1. Zn2PdTa3 (P4/mmm): r2SCAN+D3(BJ)-ATM electronic density of states near the Fermi level (within about 0.4 eV) 0.798 states/eV per atom
2. cubic perovskite NbBaO3 (Pm-3m): DFT (r2SCAN) electronic density of states near the Fermi level (within about 0.4 eV) 0.255 states/eV per atom
3. Ge3La2S6 (R3m): hybrid DFT (HSE06) electronic density of states near the Fermi level (within about 0.4 eV) 0.214 states/eV per atom
4. CoFeMn2Ba2P4 (C222): MS0 (remark: doubtful: a missing or small moment may come from starting with too little spin, or none) electronic density of states near the Fermi level (within about 0.4 eV) 0.676 states/eV per atom
5. ordered FeSn0.5Si1.5 (I4mm): LAK electronic density of states near the Fermi level (within about 0.4 eV) 0.410 states/eV per atom, DOS spin polarization near EF -24.88 %, maximum local spin moment 1.385 μ_B
6. Zr2Fe (I4/mcm): WC electronic density of states near the Fermi level (within about 0.4 eV) 1.090 states/eV per atom
7. Zr2Zn2Al3In (Fmmm): r2SCAN+SOC electronic density of states near the Fermi level (within about 0.4 eV) 0.242 states/eV per atom
8. ordered Sn0.875Ge0.125 (I-42m): HISS electronic density of states near the Fermi level (within about 0.4 eV) 0.389 states/eV per atom, ω_max(Γ) of the simulation cell 150.3 cm⁻¹, mixing enthalpy (reference states: Sn and Ge, both in space group I41/amd) 14.64 meV atom⁻¹
9. GaNi2Ag (P4/mmm): r2SCAN+rVV10 electronic density of states near the Fermi level (within about 0.4 eV) 0.480 states/eV per atom
10. TiKF2Br2 (P4/mmm): DFT-LDA electronic density of states near the Fermi level (within about 0.4 eV) 0.421 states/eV per atom, DOS spin polarization near EF 92.97 %, maximum local spin moment 0.912 μ_B
11. CaNi4O8 (R-3m), -1.5% uniaxial strain along [0001], other dimensions held: DFT-LDA electronic density of states near the Fermi level (within about 0.4 eV) 0.551 states/eV per atom, DOS spin polarization near EF 26.08 %, maximum local spin moment 1.228 μ_B
12. Ti2HfC3 (P-3m1): WC electronic density of states near the Fermi level (within about 0.4 eV) 0.142 states/eV per atom
13. CaY2Al9 (R-3m): hybrid DFT (HSE06) electronic density of states near the Fermi level (within about 0.4 eV) 0.392 states/eV per atom
14. ordered Cu2Al0.5Ga0.5S3 (Cm), biaxially strained by +2.4% in the (001) plane, cell otherwise fixed: MS-B86bl electronic density of states near the Fermi level (within about 0.4 eV) 0.559 states/eV per atom
15. Hg3LiPd2Y6 (I4mm): BLYP electronic density of states near the Fermi level (within about 0.4 eV) 0.794 states/eV per atom
16. ordered TaW0.5Mo0.5 (P4/mmm): hybrid DFT (HSE06) electronic density of states near the Fermi level (within about 0.4 eV) 0.665 states/eV per atom
17. ordered Zr0.5Ti0.5Ni3 (Cmmm): DFT-LDA electronic density of states near the Fermi level (within about 0.4 eV) 0.952 states/eV per atom
18. Ti5ZrC6 (P4/mmm): DFT (r2SCAN) electronic density of states near the Fermi level (within about 0.4 eV) 0.144 states/eV per atom
19. ordered Mg0.5Cd0.5Sc4Zr (I4/mmm): r2SCAN+D3(BJ) electronic density of states near the Fermi level (within about 0.4 eV) 1.299 states/eV per atom
20. cubic ZrC: TM electronic density of states near the Fermi level (within about 0.4 eV) 0.157 states/eV per atom
21. Ga4In2N4SbAs (C2): BEEF-vdW electronic density of states near the Fermi level (within about 0.4 eV) 0.232 states/eV per atom
22. Al6NiCo3Ti2 (I4mm), pressure: 3 GPa: DFT (r2SCAN) electronic density of states near the Fermi level (within about 0.4 eV) 0.565 states/eV per atom
23. WK2RbS4 (I-42m): DFT (PBEsol) electronic density of states near the Fermi level (within about 0.4 eV) 0.530 states/eV per atom, ω_max(Γ) of the simulation cell 426.8 cm⁻¹
24. Mo2W4C3Si3 (P3m1): hybrid DFT (HSE06) electronic density of states near the Fermi level (within about 0.4 eV) 0.317 states/eV per atom
25. spinel MgV2O4 (Fd-3m), -0.8% uniaxial strain along [001]: DFT (r2SCAN) (remark: not the ground state) electronic density of states near the Fermi level (within about 0.4 eV) 0.507 states/eV per atom, DOS spin polarization near EF 99.58 %, maximum local spin moment 1.646 μ_B, strain energy 0.064 meV atom⁻¹, applied uniaxial stress (σ > 0 for tension) -0.029 GPa; vs experiment: MgV2O4 (Fd-3m): ordered moment 0.47 μB (for V, the component along c, at a low temperature, by neutron diffraction, on a single crystal)
26. SnSi4Ge2C (Pm): DFT-LDA electronic density of states near the Fermi level (within about 0.4 eV) 0.139 states/eV per atom
27. SnNi4Ag (F-43m): hybrid DFT (HSE06) electronic density of states near the Fermi level (within about 0.4 eV) 0.634 states/eV per atom
28. BaAlNiGe2 (F222): DFT (r2SCAN) (remark: doubtful: it relaxed to a cell whose proportions differ from the given one's by over 8%) electronic density of states near the Fermi level (within about 0.4 eV) 0.427 states/eV per atom, ω_max(Γ) of the simulation cell 329.8 cm⁻¹, ΔH_mix relative to BaAl2Ge2 (I4/mmm) and BaNi2Ge2 (I4/mmm) 44.42 meV atom⁻¹
29. ordered TaMo0.5W0.5N2 (Amm2): SCAN electronic density of states near the Fermi level (within about 0.4 eV) 0.381 states/eV per atom
30. PbSiGe4 (Cc): DFT (r2SCAN) electronic density of states near the Fermi level (within about 0.4 eV) 0.041 states/eV per atom, ω_max(Γ) of the simulation cell 377.8 cm⁻¹, ΔH_mix relative to PbGe2 (Imm2) and SiGe2 (Imm2) 20.11 meV atom⁻¹
31. Hf2GaO (Cm): HISS electronic density of states near the Fermi level (within about 0.4 eV) 0.394 states/eV per atom
32. ScRuCo2C (P4/mmm): MS0 electronic density of states near the Fermi level (within about 0.4 eV) 0.364 states/eV per atom, DOS spin polarization near EF 1.56 %, maximum local spin moment 1.128 μ_B